DFT results

hybrid DFT (HSE06) gives Bi(CN2)F [Pmmm] (remark: without LO-TO splitting) a highest optical phonon frequency at Γ of 1962 1/cm. DFT (r2SCAN) predicts that rhombohedral NaOCN (sodium cyanate) [R3m, no. 160] (remark: without LO-TO splitting) has a highest optical phonon frequency at Γ of 2270 1/cm. r²SCAN+rVV10 predicts that cubic LiNbRhGa [F-43m, no. 216] (remark: without LO-TO splitting) has a highest optical phonon frequency at Γ of 438 1/cm. r²SCAN+rVV10 gives monoclinic RbAuBr3 [C2/m, no. 12] (remark: without LO-TO splitting) a highest optical phonon frequency at Γ of 237 1/cm. hybrid DFT (HSE06) gives CsAuO2 [Cmcm] (remark: without LO-TO splitting) a highest optical phonon frequency at Γ of 626 1/cm. DFT (r2SCAN) predicts that orthorhombic RuSi2 [Cmce, no. 64] (remark: without LO-TO splitting) has a highest optical phonon frequency at Γ of 475 1/cm. DFT (r2SCAN) gives orthorhombic K2TeSe2 [Cmc2_1, no. 36] (remark: without LO-TO splitting) a highest optical phonon frequency at Γ of 215 1/cm. r²SCAN+rVV10 predicts that orthorhombic NaWO2N [P2_12_12_1, no. 19] (remark: without LO-TO splitting) has a highest optical phonon frequency at Γ of 1081 1/cm. r²SCAN+rVV10 predicts that cubic Na3AsS3 (sodium thioarsenite) [P2_13, no. 198] (remark: without LO-TO splitting) has a highest optical phonon frequency at Γ of 374 1/cm. As measured, SmVO4 (I41/amd) has a highest zone-centre phonon of 877 cm⁻¹ (Raman). DFT (PBEsol) predicts that scheelite samarium vanadate (remark: without LO-TO splitting) has a highest optical phonon frequency at Γ of 837 1/cm. DFT (r2SCAN) gives defect pyrochlore thallium niobate (remark: without LO-TO splitting) a highest optical phonon frequency at Γ of 833 1/cm. r²SCAN+D4 gives monoclinic ZrCl3 (zirconium trichloride) [C2/m, no. 12] (remark: without LO-TO splitting) a highest optical phonon frequency at Γ of 348 1/cm. r²SCAN+rVV10 gives triclinic KNaLuF5 [P-1, no. 2] (remark: without LO-TO splitting) a highest optical phonon frequency at Γ of 485 1/cm. r²SCAN+rVV10 predicts that UV2O8 [Pban] (remark: without LO-TO splitting) has a highest optical phonon frequency at Γ of 981 1/cm. Experiment gives TiO2 (P42/mnm) a highest zone-centre phonon of 826 cm⁻¹ (rutile, Raman-active B2g mode). r²SCAN+rVV10 gives rutile titanium dioxide (remark: without LO-TO splitting) a highest optical phonon frequency at Γ of 820 1/cm. r²SCAN+rVV10 predicts that triclinic RbB2F7 [P1, no. 1] (remark: without LO-TO splitting) has a highest optical phonon frequency at Γ of 1250 1/cm.